Calculated properties

Within r2SCAN+rVV10, the In7TaSe20 (1-10) surface (P1, triclinic) is found to have a surface formation energy of 0.13 J/m². Within r2SCAN meta-GGA, the neutral oxygen vacancy (V_O) in X2-lutetium monosilicate (C2/c, monoclinic) (O-rich growth conditions) is found to have a formation energy of 6.17 eV. Within r2SCAN+rVV10, Cd5TeS4 (P3m1) is found to have a bulk modulus of 57 GPa. Within r2SCAN meta-GGA, Sc2ZnN (Cmcm, orthorhombic) is found to have a surface energy of the most stable facet and termination of 1.29 J/m² and a work function ϕ of the energetically favoured termination of the easiest-to-form crystal face of 3.13 eV. Within r2SCAN meta-GGA, the (001) surface of BaLa2Ta2N6 (I4/mmm) is found to have a surface formation energy of 0.90 J/m². Within r2SCAN+rVV10, NaCdBi (Pnma, orthorhombic) is found to have a magnetization M of 0.00 μB per atom. Within r2SCAN meta-GGA, Rb3YF6 (I4/mmm) is found to have an atomic volume of 23.5 Å^3/atom. In experiments on it, the volume is 20.16 Å³/atom (diffraction). Within r2SCAN+U, CaV4O8 (C2/m) is found to have an atomic volume of 12.7 Å^3/atom.